Calculated properties

Zn4S2SeTe [P3m1], uniaxially strained by +1.5% along [0001] | PBEsol | V/N: 22.2 Å³ per atom
bcc Ta, under an applied pressure of 4 GPa | spline MEAM (force field) | V/N: 18.0 Å³ per atom [experimental value: Ta (Im-3m) at ambient pressure: volume = 18.06 Å³/atom (diffraction)]
SiO2 [P6222], (11-20)-plane biaxial strain: -0.8% | Tersoff (force field) | V/N: 14.2 Å³ per atom [experimental value: unstrained SiO2 (P6222): volume = 13.23 Å³/atom (diffraction)]
Li2BiCl5 [I4/m] | LDA | V/N: 22.7 Å³ per atom
InGaSbAs [Cm] | PBEsol | V/N: 28.5 Å³ per atom
SrCoAsO2 [P4/mmm] | PBEsol | V/N: 14.6 Å³ per atom
KCdI3 [Pm-3m] | PBEsol | V/N: 40.4 Å³ per atom
In4P3Cl3 [P-1], +2% biaxial strain in the (001) plane | optB88-vdW | V/N: 26.4 Å³ per atom
ilmenite-type CaSnO3, under an applied pressure of 12 GPa | PBE+D3(BJ) | V/N: 12.6 Å³ per atom [experimental value: CaSnO3 (R-3) at ambient pressure: volume = 13.29 Å³/atom (diffraction)]
CuIn3 [I4/mmm] | PBEsol | V/N: 20.8 Å³ per atom
corundum-type In2O3 [R-3c], (0001)-plane biaxial strain: -1% | PET-OMat-S (machine-learned potential) | V/N: 13.2 Å³ per atom [experimental value: unstrained In2O3 (R-3c): volume = 12.61 Å³/atom (diffraction)]
LuTaO4 [I-4m2] | LDA | V/N: 13.8 Å³ per atom [experimental value: LuTaO4 (P2/c): volume = 11.92 Å³/atom (diffraction)]
YScInN3 [P3m1], uniaxially strained by -1% along [0001] | PBEsol | V/N: 12.6 Å³ per atom
B1 ZnO, uniaxially strained by +1% along [110] | PBEsol+D3 | V/N: 9.4 Å³ per atom [experimental value: unstrained ZnO (P63mc): volume = 11.90 Å³/atom (293 K, diffraction)]
BaH2 [Fm-3m] | PBE+U | V/N: 21.4 Å³ per atom [experimental value: BaH2 (Pnma): volume = 18.54 Å³/atom (diffraction)]
LuIn2Ga [P4/mmm] | PBE | V/N: 22.5 Å³ per atom
HfSnS2Se2 [P3m1], (0001)-plane biaxial strain: -1% | rev-vdW-DF2 | V/N: 23.8 Å³ per atom
Pd3P2S8 [P-3m1], uniaxially strained by -1.5% along [1-100] | rev-vdW-DF2 | V/N: 22.6 Å³ per atom [experimental value: unstrained Pd3P2S8 (P-3m1): volume = 22.54 Å³/atom (diffraction)]
Fe3CoB4 [Imm2], uniaxially strained by -0.5% along [100] | MACE-MPA-0 (machine-learned potential) | V/N: 7.8 Å³ per atom
Mg6HgTe7 [R3m] | PET-OMAD-S (machine-learned potential) | V/N: 33.5 Å³ per atom
1T-PdTe2, (0001)-plane biaxial strain: +2.4% | PBE | V/N: 26.7 Å³ per atom [experimental value: unstrained PdTe2 (P-3m1): volume = 23.90 Å³/atom (113 K, diffraction)]
HfTiO4 [P-3m1] | SevenNet-0 (machine-learned potential) | V/N: 27.4 Å³ per atom
LiBi [P4/mmm], uniaxially strained by +2.4% along [100] | LDA (remark: doubtful: the k-mesh, or the interpolation on it, may be too coarse) | V/N: 22.4 Å³ per atom
TiCoIrAl [Pmmm], -1% biaxial strain in the (010) plane | PBE | V/N: 13.4 Å³ per atom
BaCaGa4O8 [Imm2], +2% biaxial strain in the (001) plane | PBEsol | V/N: 14.2 Å³ per atom [experimental value: unstrained BaCaGa4O8 (Imm2): volume = 14.01 Å³/atom (293 K, diffraction)]
NaSbTe2 [P4/mmm] | PBEsol | V/N: 29.3 Å³ per atom
AgCuCl2 [P3m1], (0001)-plane biaxial strain: +2.4% | PBE | V/N: 23.9 Å³ per atom
InGaN2 [P3m1], (10-10)-plane biaxial strain: -1% | optB88-vdW | V/N: 13.9 Å³ per atom
BaSr2Ti3O9 [P4/mmm] | PBEsol | V/N: 12.0 Å³ per atom
InNbO2Te2 [P21], uniaxially strained by +1% along [001] | PET-OMat-S (machine-learned potential) | V/N: 23.1 Å³ per atom
Hf2ZrGeS8 [P-42m], under an applied pressure of 5 GPa | MACE-MPA-0 (machine-learned potential) | V/N: 19.1 Å³ per atom
BaTiO3 [Amm2] | RPBE | V/N: 14.1 Å³ per atom [experimental value: volume = 12.87 Å³/atom (diffraction)]